DFT results

Q: What does RPA@r2SCAN give for AlAgTe2O8 [C2/m]?
A: The formation energy is -1.28 eV per atom.

Q: What does HSE06 hybrid DFT give for GeSi4C [Imm2] (same cell size and shape as SnSi4C) (remark: doubtful)?
A: The computed smallest direct gap is 0.290 eV.

Task: estimate the PET-OMat-S (machine-learned potential) result for W2Ir3Zn [P4/mmm].
Answer: bulk modulus 263 GPa

Task: estimate the PET-OMat-S (machine-learned potential) result for Ta2V3Cu [R-3m].
Answer: bulk modulus 172 GPa

Task: estimate the r2SCAN+D3(BJ)-ATM result for NaBaSF [P4/nmm].
Answer: hole mass (harmonic mean over directions) 1.272 m_e

Q: What does r2SCAN meta-GGA give for Sr2PtAl [R3m] (+2% uniaxial strain along [11-20])?
A: The lowest optical phonon at the zone centre (negative if imaginary) is 67.33 cm⁻¹.

Q: What does r2SCAN-L give for TaMo [Fd-3m]?
A: The formation energy is -0.08 eV per atom.

Q: What does GGA-PBEsol give for Al5P2As2Bi [R3m] ((0001) biaxial strain, ε = -1%)?
A: The lowest optical phonon at the zone centre (negative if imaginary) is 31.53 cm⁻¹.

Task: estimate the PET-OMat-S (machine-learned potential) result for Ti3NbSb2P2 [P3m1] (remark: without LO-TO splitting).
Answer: highest zone-center phonon 407 cm⁻¹

Q: What does HSE06 hybrid DFT give for L12 Ru3Nb (uniaxially strained by +2% along [001], zero transverse strain)?
A: The lowest optical phonon at the zone centre (negative if imaginary) is 119.6 cm⁻¹.

Q: What does HSE06+D3(BJ) give for CdNbBr4 [C2/m]?
A: The density of states within about 0.2 eV of the Fermi level is 0.519 states/eV per atom.

Task: estimate the PET-OMAD-S (machine-learned potential) result for ZnPb3Te4 [C2/m].
Answer: lowest optical phonon at the zone centre (negative if imaginary) 37.13 cm⁻¹

Q: What does HSE06 hybrid DFT give for In2Co2LaB [P4/mmm] (remark: doubtful)?
A: The volume is 17.8 Å³ per atom.

Task: estimate the HSE06 hybrid DFT result for La5SbP4 [Immm].
Answer: computed band gap 0.00 eV

Q: What does GGA-PBEsol give for Ir2ZrHfAs2 [P-4m2]?
A: The formation energy is -0.89 eV per atom.

Task: estimate the GGA-PBEsol result for hexagonal perovskite Ta4Ba5O15 (-1.6% [1-100] uniaxial strain).
Answer: computed smallest direct gap 3.132 eV

Task: estimate the GGA-PBEsol result for monoclinic HfO2 [P21/c] (+1.12% [001]/[010] shear strain).
Answer: static dielectric constant 18.2
As measured, unstrained HfO2 (monoclinic, P21/c) has a static permittivity of 17.

Q: What does DFT-LDA give for ZnMgK2STe2 [Cm] (remark: doubtful)?
A: The hole mass (harmonic mean over directions) is 0.461 m_e.

Task: estimate the HSE06 hybrid DFT result for SnIn2CdSr [I4mm] (remark: doubtful: it includes the strain energy of another functional's geometry).
Answer: formation energy -0.33 eV per atom

Q: What does GGA-PBEsol give for Si7Sn [I-42m]?
A: The shear modulus (Hill average) is 54.24 GPa, the Young's modulus (Hill average) is 134.1 GPa, the elastic constant C11 is 139.3 GPa, the elastic constant C12 is 57.11 GPa and the elastic constant C13 is 57.55 GPa.

Task: estimate the r2SCAN+D4 result for Al2Cd3Te6 [R3].
Answer: computed band gap 1.84 eV

Task: estimate the r2SCAN meta-GGA result for AlCo2Ta [Fm-3m] ((001) biaxial strain, ε = -0.75%).
Answer: density of states within about 0.2 eV of the Fermi level 0.206 states/eV per atom, mean Fermi velocity 4.920 10⁵ m/s, spin polarisation near the Fermi level 100 %, largest spin moment on one atom 1.162 μB, energy relative to the unstrained cell 1.552 meV/atom and mean in-plane stress, positive in tension -2.591 GPa
When unstrained AlCo2Ta (Fm-3m) is measured, the ordered moment is 0.75 μB (for Co).

Q: What does GGA-PBEsol give for ZnHgSSe [P3m1] ((0001) biaxial strain, ε = +3%)?
A: The lowest optical phonon at the zone centre (negative if imaginary) is 34.39 cm⁻¹ and the lattice thermal conductivity along the c axis at 300 K is 1.175 W/(m K).

Task: estimate the HSE06 hybrid DFT result for BaAg2Sn2 [I4/mmm].
Answer: computed band gap 0.00 eV

Q: What does GGA-PBEsol give for InZr4Sc [Cmmm]?
A: The bulk modulus is 88 GPa.

Q: What does WC give for VAlO4 [C2/m]?
A: The volume is 10.7 Å³ per atom.

Task: estimate the GW (G₀W₀@r2SCAN) result for ScCuSe2 [P-421m] (on the lattice of ScCuS2).
Answer: computed band gap 1.54 eV

Q: What does SCAN give for Al3As2Sb [P3m1]?
A: The formation energy is -0.44 eV per atom.

Q: What does GGA-PBEsol give for gamma′-Pt3Al (remark: without LO-TO splitting)?
A: The highest zone-center phonon is 222 cm⁻¹.

Q: What does DFT-LDA give for CsRb4H5 [R-3m]?
A: The computed smallest direct gap is 2.317 eV.

Task: estimate the DFT-LDA result for Al3CoPt2 [P4/mmm].
Answer: density of states within about 0.2 eV of the Fermi level 0.515 states/eV per atom

Q: What does HSE06 hybrid DFT give for stannite-type SnZnAg2S4 ((001) biaxial strain, ε = +0.5%)?
A: The computed smallest direct gap is 1.382 eV, the energy relative to the unstrained cell is 0.226 meV/atom and the mean in-plane stress, positive in tension is 0.310 GPa.